DFT-r2SCAN predicts that HfZr2CN2 in P3m1 has an average volume per atom of 12.2 Å³ per atom.
PET-OMAD-S+D3(BJ) (machine-learned potential) gives 4H-SiC in P63mc (+2.4% biaxial strain in the (0001) plane) an average volume per atom of 10.6 Å³ per atom. Measurements on unstrained SiC (R3m) find a volume of 10.36 Å³/atom (diffraction).
vdW-DF-cx gives Pt3NiGe2Si2 in Pm ((010) biaxial strain, ε = +0.8%) an average volume per atom of 15.2 Å³ per atom.
DFT (LDA) gives InAl3Sb4 in R3m an average volume per atom of 29.7 Å³ per atom.
DFT-PBE predicts that Pr2Pt3Ni6 in R-3c has an average volume per atom of 16.4 Å³ per atom.
DFT (LDA) predicts that Co4InZn in P-6m2 has an average volume per atom of 12.0 Å³ per atom.
MACE-MPA-0 (machine-learned potential) gives ZrP2 in Pnma (+1% uniaxial strain along [010]) an average volume per atom of 16.3 Å³ per atom. In the lab, unstrained ZrP2 (Pnma) shows a volume of 16.69 Å³/atom (diffraction).
DFT-PBE gives CdZnW2O8 in P2 an average volume per atom of 12.3 Å³ per atom.
DFT-PBEsol predicts that Mn2CoCuSb2 in P-4m2 has an average volume per atom of 16.8 Å³ per atom.
DFT-PBEsol predicts that VNbO4 in I-4m2 ((001) biaxial strain, ε = +1%) has an average volume per atom of 11.9 Å³ per atom.
LAK gives Hf in Fm-3m an average volume per atom of 23.6 Å³ per atom. Experimentally, Hf (P63/mmc) has a volume of 22.35 Å³/atom (diffraction).
PET-MAD-S 1.6 (machine-learned potential) predicts that NbW2Mo in Cmm2 has an average volume per atom of 16.4 Å³ per atom.